Calculated properties

We ran CHGNet 0.3.0 (machine-learned potential) on MnZn3 [P63/mmc] (-1% uniaxial strain along [1-100]) and found that its atomic volume is 14.2 Å³/atom. Experiment gives unstrained MnZn3 (Pm-3m) a volume of 14.38 Å³/atom (diffraction).